Computed values

Ag / LAK / volume: 19.4 Å³/atom; vs experiment: volume 17.05 Å³/atom (293 K, diffraction)
TaNbO$_5$ (space group Pmc2$_1$), uniaxially strained by -1.5% along [100] / PBEsol (remark: doubtful) / mean electron mass: 0.64 m_e
Fe$_3$PtNi$_2$ (space group C2/m), +3% biaxial strain parallel to (001), zero out-of-plane strain / EAM (force field) / energy relative to the unstrained cell: 21.15 meV/atom / mean in-plane stress, positive in tension: 9.017 GPa
RuNi$_2$Ga (space group Fm$\bar{3}$m) / MS2 / net moment: 0.44 μB/atom
TaNb2Ru9 (space group P4/mmm) / optB88-vdW / density of states within about 0.4 eV of the Fermi level: 1.109 states/eV per atom
Ti$_2$TaMo$_3$ (space group Cmmm), +2% biaxial strain parallel to (001), zero out-of-plane strain / PBEsol / theoretical band gap: 0.00 eV
Mg$_4$PbSiO$_8$ (space group F$\bar{4}$3m), ε$_{biax}$ = +1% in the (111) plane / HSE06@PBE / theoretical band gap: 3.32 eV
Hf$_4$CoCu (space group C2/m), uniaxially strained by -0.75% along [010] / PBE / volume: 18.2 Å³/atom
GeSi3O8 (space group P-4), +0.8% biaxial strain in the (001) plane / PBE (remark: doubtful) / hole mass (harmonic mean over directions): 5.203 m_e
InAl$_5$As$_6$ (space group P3m1) / GFN1-xTB (tight binding) / volume: 22.4 Å³/atom
Zn3Al2Ge3N8 (space group Cmm2), +1.5% biaxial strain in the (001) plane / PET-OMAD-S (machine-learned potential) / volume: 11.4 Å³/atom
BaSrTi$_2$O$_6$ (space group P4mm), uniaxially strained by +2.4% along [100] / PBE / volume: 12.9 Å³/atom
Al$_2$TaNbO$_8$ (space group Cm), ε$_{biax}$ = -2.4% in the (010) plane / HSE06@PBE / theoretical smallest direct gap: 5.959 eV
CaZrAg2Pb2 (space group P-62m) / r²SCAN / energy of formation: -0.27 eV/atom
α-HGaO2 (space group Pnma) / PBEsol / volume: 8.2 Å³/atom; vs experiment: volume 8.21 Å³/atom (303 K, diffraction)
P$_2$Te$_2$S, sheet / PBE+rVV10L (remark: doubtful: it includes the strain energy of another functional's geometry) / energy of formation: 0.13 eV/atom